## MgTiB$_{4}$ in Pmmm
r2SCAN meta-GGA results
remark: doubtful: it includes the strain energy of another functional's geometry
energy of mixing from MgB2 and TiB2 in the P6/mmm structure: 57.48 meV/atom

## rock-salt ZrC
DFT (PBEsol) results
remark: without LO-TO splitting
highest zone-center phonon frequency: 442 cm-1
measured: zone-centre TO phonon 13 THz (zone-centre optical mode, TO and LO not distinguished)

## rock-salt SrTe, +0.8% biaxial strain in the (001) plane
DFT (PBEsol) results
lowest optical phonon at the zone centre (negative if imaginary): 112.8 cm⁻¹
mean lattice thermal conductivity at 300 K: 8.393 W/(m K)
lattice thermal conductivity across the c axis at 300 K: 8.038 W/(m K)
lattice thermal conductivity along the c axis at 300 K: 9.105 W/(m K)
mean lattice thermal conductivity at 300 K with a single isotope of each element: 8.656 W/(m K)

## BeTe in F$\bar{4}$3m, +1% uniaxial strain along [111]
DFT (PBEsol) results
Poisson's ratio (Hill average): 0.220
longitudinal speed of sound in a polycrystal: 4.724 km/s
transverse speed of sound in a polycrystal: 2.831 km/s
elastic Debye temperature: 331.9 K

## LiH in Fm$\bar{3}$m
WC results
calculated smallest direct gap: 2.808 eV

## TiHfCN in P3m1
r2SCAN meta-GGA results
formation energy: -1.3 eV/atom

## alpha-CuGaO$_{2}$
DFT (PBEsol) results
remark: without LO-TO splitting
highest zone-center phonon frequency: 705 cm-1
measured: highest zone-centre phonon 729 cm⁻¹ (rhombohedral delafossite, Raman spectroscopy)

## hcp Zn in P6$_{3}$/mmc
DFT (PBEsol) results
volume: 14 Å³/atom
measured: volume 15.21 Å³/atom (diffraction)

## AuCuAl$_{2}$ in P3m1
PET-MAD-S 1.6 (machine-learned potential) results
volume: 15 Å³/atom

## MoSiAs in P4/nmm
PET-MAD-S 1.6 (machine-learned potential) results
lowest optical phonon at the zone centre (negative if imaginary): 146.8 cm⁻¹

## cubic ScN, at 1.5 GPa
DFT (PBEsol) results
density of states within about 0.2 eV of the Fermi level: 0.032 states/eV per atom
shear modulus (Hill average): 169.3 GPa
Young's modulus (Hill average): 404.3 GPa
elastic constant C11: 443.4 GPa
elastic constant C12: 108.6 GPa
elastic constant C44: 170.6 GPa

## Na$_{3}$ScIn$_{2}$S$_{6}$ in C2/m
PET-OMAD-S (machine-learned potential) results
transverse speed of sound in a polycrystal: 2.876 km/s
elastic Debye temperature: 347.6 K

## cubic Li$_{3}$Sb, -1.6% biaxial strain in the (001) plane
DFT (PBEsol) results
hole mass (harmonic mean over directions): 0.275 m_e
energy relative to the unstrained cell: 1.233 meV/atom
mean in-plane stress, positive in tension: -0.722 GPa

## BaAu2 in P6/mmm
DFT (PBEsol) results
volume: 27 Å³/atom
measured: volume 27.44 Å³/atom (diffraction)

## Ti2MoCN2 in P3m1, on the lattice of Ti2HfCN2
r2SCAN meta-GGA results
density of states within about 0.2 eV of the Fermi level: 0.503 states/eV per atom

## orthorhombic FeS$_{2}$, -1.5% uniaxial strain along [001]
PET-OMAD-S+D3(BJ) (machine-learned potential) results
mean lattice thermal conductivity at 300 K: 73.58 W/(m K)
mean lattice thermal conductivity at 300 K with a single isotope of each element: 78.76 W/(m K)
measured: unstrained FeS2 (pyrite, Pa-3): thermal conductivity 37.9 W/(m K) (273 K)